Task: estimate the HSE06+D3 result for InTiNi₂ (Fm-3m).
Answer: lattice constant a 5.965 Å
When InTiNi2 (Fm-3m) is measured, a = 6.098 Å (X-ray diffraction).

Q: What does vdW-DF-cx give for Fe3Al (Fm-3m)?
A: The spin moment of Fe is 2.38 μB.
When Fe3Al (Fm-3m) is measured, the ordered moment is 2.18 μB (for Fe).

Q: What does r2SCAN0 give for wurtzite ZnS (P63mc)?
A: The bulk modulus is 81 GPa.
In experiments on ZnS (P63mc), the bulk modulus is 80 GPa (energy-dispersive x-ray diffraction in a diamond anvil cell).

Task: estimate the HSE06+D3 result for rutile NiF2 (P42/mnm) (remark: D3 may have made this false).
Answer: isotropic shear modulus 45.0 GPa, isotropic Young's modulus 120 GPa, isotropic Poisson's ratio 0.339, elastic constant C11 147 GPa, elastic constant C12 116 GPa and elastic constant C13 94.4 GPa
Measurements on it find a shear modulus of 45.9 GPa (rutile, 300 K, Hill average from single-crystal elastic constants, ultrasonic pulse), a Poisson's ratio of 0.331 (rutile, 300 K, Hill average from single-crystal elastic constants, ultrasonic pulse), a C11 of 145 GPa (300 K, ultrasonic pulse superposition), a C12 of 110.4 GPa (300 K, ultrasonic pulse superposition) and a C13 of 90.9 GPa (300 K, ultrasonic pulse superposition).

Task: estimate the PBE0 result for iron pyroborate (P-1).
Answer: lattice constant a 3.279 Å, lattice constant b 6.126 Å, lattice constant c 9.368 Å, cell angle α 104.31 degrees, cell angle β 91.07 degrees and cell angle γ 91.56 degrees
When it is measured, a = 3.239, b = 6.168, c = 9.387 Å (single crystal, single-crystal X-ray diffraction, on the paper's own axes).

Q: What does PBE0 give for ZnSm₂BaO₅ (Pnma)?
A: The lattice constant a is 12.548 Å, the lattice constant b is 5.798 Å and the lattice constant c is 7.216 Å.
In the lab, ZnSm2BaO5 (Pnma) shows a = 12.575, b = 5.804, c = 7.198 Å (diffraction, on the paper's own axes).

Q: What does DFT (r2SCAN) give for sodium borohydride (P4₂/nmc)?
A: The volume is 9 Å³/atom.

Task: estimate the r2SCAN+D3 result for cadmium antimonide (Pbca).
Answer: volume 29 Å³/atom
Measurements on it find a volume of 28.46 Å³/atom (diffraction).

Task: estimate the HSE06+D3 result for antimony tetroxide (Pna2₁).
Answer: energy of formation -1.4 eV/atom
Measurements on it find a formation enthalpy of -907.5 kJ/mol for Sb2O4, or -1.568 eV/atom (cervantite, 298.15 K).

Q: What does vdW-DF-cx give for Ti₃GeC₂ (P6₃/mmc)?
A: The isotropic shear modulus is 138 GPa, the isotropic Young's modulus is 332 GPa, the isotropic Poisson's ratio is 0.206, the elastic constant C11 is 374 GPa, the elastic constant C12 is 97.8 GPa and the elastic constant C13 is 102 GPa.
In experiments on it, the shear modulus is 142 GPa (300 K, ultrasonic pulse echo), the Young's modulus is 323 GPa (ceramic) and the Poisson's ratio is 0.19.

Task: estimate the vdW-DF-cx result for AuBe5-type ZrNi5 (F-43m).
Answer: volume 12 Å³/atom

Q: What does B3LYP give for farringtonite magnesium phosphate?
A: The lattice constant a is 5.094 Å, the lattice constant b is 8.290 Å, the lattice constant c is 8.898 Å and the cell angle β is 120.11 degrees.
In experiments on it, a = 5.077, b = 8.231, c = 8.833 Å (monoclinic alpha phase, powder XRD, on the paper's own axes).

Q: What does r2SCAN0 give for indium arsenide?
A: The lattice constant a is 6.067 Å.
When it is measured, a = 6.059 Å (zincblende).

Task: estimate the MACE-MPA-0 (a learned potential that was trained on PBE), at its own relaxed structure and not DFT's result for thallium(I) oxide (R-3m).
Answer: volume 27 Å³/atom
Measurements on Tl2O (R-3m) find a volume of 22.51 Å³/atom (diffraction).

Task: estimate the vdW-DF3-opt2 result for vanadium(III) chloride (R-3).
Answer: lattice constant a 5.920 Å and lattice constant c 17.114 Å
When it is measured, a = 6.045, c = 17.45 Å (hexagonal, 298 K).

Task: estimate the optB86b-vdW result for fluorite-type lutetium dihydride (Fm-3m).
Answer: lattice constant a 4.990 Å
In experiments on it, a = 5.033 Å (fluorite type).